InGaN2 (space group P-4m2), +1.5% uniaxial strain along [001]; DFT (PBEsol) (remark: doubtful: the gap is so narrow that the bands may be inverted); mean electron effective mass 0.04 electron masses
Au$_{3}$Ag$_{3}$Sn$_{2}$ (space group Amm2), -3.6% biaxial strain in the (001) plane; DFT (r2SCAN); density of states within about 0.2 eV of the Fermi level 0.275 states/eV per atom
fcc iridium (space group Fm$\bar{3}$m); DFT (PBE); elastic constant C44 252.3 GPa; Poisson's ratio (Hill average) 0.241; longitudinal speed of sound in a polycrystal 5.412 km/s; transverse speed of sound in a polycrystal 3.160 km/s; elastic Debye temperature 427.8 K [experiment: C44 256 GPa (fcc, 298 K), Poisson's ratio 0.26 (fcc, 298 K, annealed), longitudinal speed of sound 5.444 km/s (298 K, quasi-isotropic), transverse speed of sound 3.14 km/s (cubic, 0 K), Debye temperature 425 K (fcc, 0 K)]
ZrWC (space group P3m1), -1.5% biaxial strain in the (11-20) plane; DFT (r2SCAN); density of states within about 0.2 eV of the Fermi level 0.351 states/eV per atom; mean Fermi velocity 2.351 10⁵ m/s; energy relative to the unstrained cell 9.767 meV/atom; mean in-plane stress, positive in tension -7.175 GPa
ZnS (zinc sulphide) (space group P6$_{2}$22); DFT (LDA); bulk modulus 97 GPa [experiment: ZnS (zincblende, F-43m): bulk modulus 76.9 GPa (experimental value quoted from literature)]
6H-SiC (space group P63mc), started as P63mc (form 1); AM05; volume 10 Å³ per atom [experiment: volume 10.36 Å³/atom (6-layer polytype, diffraction)]
CrTiCN (space group P4/mmm); DFT (PBEsol); net magnetic moment 0.3 μB per atom
In2GaSe4 (space group P3m1); r2SCAN+D3(BJ); volume 27 Å³ per atom